Computed values

crystal; symmetry; case; method; remark; result; measured
TaNb5AsP5; Cm; +1.5% shear strain between [001] and [010]; PBEsol; -; "density of states within about 0.4 eV of the Fermi level 0.257 states/eV per atom; energy relative to the unstrained cell 2.198 meV/atom; shear stress 2.979 GPa"; -
ordered Hf0.25Ti0.75Si2; #38; (100) in-plane biaxial strain of -3%, no out-of-plane cell relaxation; PBE; -; "density of states within about 0.4 eV of the Fermi level 0.262 states/eV per atom; energy relative to the unstrained cell 26.71 meV/atom; mean in-plane stress, positive in tension -10.08 GPa"; -
O8Sr3Tc2; #166; in the Sr3Mn2O8 lattice; PBEsol; -; density of states within about 0.4 eV of the Fermi level 0.710 states/eV per atom; -
Ge2Pb; #156; -; PBEsol; -; density of states within about 0.4 eV of the Fermi level 0.313 states/eV per atom; -
Mo2Se8VZr; #164; -; RPBE; -; "density of states within about 0.4 eV of the Fermi level 0.562 states/eV per atom; spin polarisation near the Fermi level 26.49 %; largest spin moment on one atom 1.485 μB"; -
CMoW; #30; +3% uniaxial strain parallel to [100]; r2SCAN; -; "density of states within about 0.4 eV of the Fermi level 0.500 states/eV per atom; energy relative to the unstrained cell 13.13 meV/atom; uniaxial stress, positive in tension 11.36 GPa"; -
ordered Hf0.5Zr0.5NbO4; #8; -; PBE; doubtful; density of states within about 0.4 eV of the Fermi level 0.532 states/eV per atom; -
TaGeC2; P3m1; P3m1 order with 25% unlike pairs; LDA; -; "density of states within about 0.4 eV of the Fermi level 0.221 states/eV per atom; energy relative to the P63mc order -92.95 meV/atom"; -
C3Hf4N5Zr4; #8; +5.4% shear, axes [100] and [010]; r²SCAN+SOC; -; density of states within about 0.4 eV of the Fermi level 0.247 states/eV per atom; -
As2Mn2Sr; #164; ferromagnetic; r2SCAN; -; "density of states within about 0.4 eV of the Fermi level 0.734 states/eV per atom; spin polarisation near the Fermi level -32.08 %; largest spin moment on one atom 3.078 μB"; As2Mn2Sr (trigonal CaAl2Si2-type, P-3m1): ordered moment 3.6 μB (for Mn, neutron diffraction)
Bi2Pt8Te; #123; P = 4.5 GPa; PBEsol; -; density of states within about 0.4 eV of the Fermi level 0.417 states/eV per atom; -
B3Co4; #15; -; rev-vdW-DF2; doubtful: the average over energy may be far from the value at the Fermi level itself, and can even change the other way; density of states within about 0.4 eV of the Fermi level 0.929 states/eV per atom; -
ordered Ta0.5Nb0.5WSe4; #25; (010) in-plane biaxial strain of +1.6%; GFN1-xTB (tight binding); -; "density of states within about 0.4 eV of the Fermi level 0.455 states/eV per atom; energy relative to the unstrained cell 4.882 meV/atom; mean in-plane stress, positive in tension 2.570 GPa"; -
MoRu11; #25; -; rVV10; -; density of states within about 0.4 eV of the Fermi level 0.905 states/eV per atom; -
Ti5S2Se8; P-3m1; on the lattice of Hf5S2Se8; LDA; doubtful; density of states within about 0.4 eV of the Fermi level 0.365 states/eV per atom; -
CuNiSn2; #164; -; WC; -; density of states within about 0.4 eV of the Fermi level 0.396 states/eV per atom; -
orthorhombic SRO; -; (100) in-plane biaxial strain of -1.2%; PBE; -; density of states within about 0.4 eV of the Fermi level 0.833 states/eV per atom; -
LiAlVP3; Ama2; -; LDA; -; density of states within about 0.4 eV of the Fermi level 0.401 states/eV per atom; -
Y2Bi2SbCl; P3m1; -; PBE+D3(BJ); -; density of states within about 0.4 eV of the Fermi level 0.703 states/eV per atom; -
Al9BaFe2; #191; -; PBE; doubtful; density of states within about 0.4 eV of the Fermi level 0.530 states/eV per atom; -
Sn3Te8Ti; #164; -; LDA; -; density of states within about 0.4 eV of the Fermi level 0.631 states/eV per atom; -
SnGeSe4; P21/c; +1.6% uniaxial strain along [010], other dimensions held; LDA; doubtful; density of states within about 0.4 eV of the Fermi level 0.257 states/eV per atom; -
zinc telluride; #63; -; TPSS; -; density of states within about 0.4 eV of the Fermi level 0.262 states/eV per atom; -
MoSe3TeTi; #11; -; revPBE; -; density of states within about 0.4 eV of the Fermi level 0.338 states/eV per atom; -
Zr2SeTe3; P-3m1; P-3m1 order with 5% unlike pairs; LDA; -; density of states within about 0.4 eV of the Fermi level 0.477 states/eV per atom; -
NbS8VW2; #25; -1% uniaxial strain parallel to [100]; PBE; -; "density of states within about 0.4 eV of the Fermi level 0.300 states/eV per atom; spin polarisation near the Fermi level -13.71 %"; -
HfZr2NbO8; Pmm2; -1.5% uniaxial strain along [100]; PBEsol; doubtful; density of states within about 0.4 eV of the Fermi level 0.259 states/eV per atom; -
germanium; #12; P = 1.5 GPa; LDA; -; "density of states within about 0.4 eV of the Fermi level 0.412 states/eV per atom; enthalpy relative to the diamond structure 250.1 meV/atom"; -
ordered Hf0.375Ti0.625N; #10; -; r²SCAN+rVV10; -; density of states within about 0.4 eV of the Fermi level 0.386 states/eV per atom; -
Ge3Mo5; #193; -; r2SCAN; -; density of states within about 0.4 eV of the Fermi level 0.809 states/eV per atom; -
FeMnNi9Pt; #99; (110) in-plane biaxial strain of -0.8%; PBE; -; "density of states within about 0.4 eV of the Fermi level 1.104 states/eV per atom; spin polarisation near the Fermi level -35.58 %; largest spin moment on one atom 3.216 μB"; -
ordered Ni2Ge0.5Si0.5; #26; (100) in-plane biaxial strain of -1.6%; PBEsol; -; "density of states within about 0.4 eV of the Fermi level 0.437 states/eV per atom; energy relative to the unstrained cell 5.334 meV/atom; mean in-plane stress, positive in tension -4.956 GPa"; -